Calculated properties

Cd3SSeTe (space group P3m1), +1.5% (0001) biaxial strain
functional: DFT (r2SCAN)
computed VBM–CBM gap: 0.5 eV

Y4Pd4AlBi (space group P4/m), +3% uniaxial strain along [100], other dimensions held
functional: PW91
computed VBM–CBM gap: 0.0 eV

In5Cl9 (space group R-3c), -2.4% (0001) biaxial strain
functional: hybrid DFT (HSE06)
remark: doubtful: the k-points may have missed a band edge, or a crossing of bands
computed VBM–CBM gap: 3.7 eV

WP (space group P-6m2)
functional: DFT (PBE)
computed VBM–CBM gap: 0.0 eV
lab value: WP (B31, Pnma): band gap = 0 eV (a metal, no gap)

In2BP2Sb (space group I4mm)
functional: DFT (PBE)
computed VBM–CBM gap: 0.0 eV

Ba2ZrSnO6 (space group P4/mmm), in the Ba2TiSnO6 lattice
functional: DFT (PBEsol)
computed VBM–CBM gap: 4.2 eV
lab value: unstrained BaZr0.5Sn0.5O3 (alloy, Pm-3m): band gap = 4.2 eV (UV-vis diffuse reflectance at room temperature)

V3Sb7 (space group Im-3m)
functional: DFT (r2SCAN)
computed VBM–CBM gap: 0.0 eV

VNbCB (space group R3m), uniaxial ε_[0001] = +3%, ε_⊥ = 0
functional: DFT (PBE)
computed VBM–CBM gap: 0.0 eV

anatase-type ZrO2 (space group I41/amd)
functional: DFT (PBE)
computed VBM–CBM gap: 3.7 eV
lab value: ZrO2 (phase not stated): band gap = 5.8 eV (indirect)

wurtzite ZnSe (space group P63mc), +1.6% uniaxial strain along [0001], other dimensions held
functional: mBJ
computed VBM–CBM gap: 2.6 eV
lab value: unstrained ZnSe (wurtzite, P63mc): band gap = 2.8 eV (0 K, direct)

CuAlCl4 (space group Cmmm), P = 6 GPa
functional: hybrid DFT (HSE06)
computed VBM–CBM gap: 3.2 eV
lab value: CuAlCl4 (P-42c) at ambient pressure: optical gap = 4.3 eV (powder, diffuse reflectance edge)

HfSSe (space group P3m1), +3% biaxial strain in the (0001) plane, other dimensions held
functional: PBE0
computed VBM–CBM gap: 2.3 eV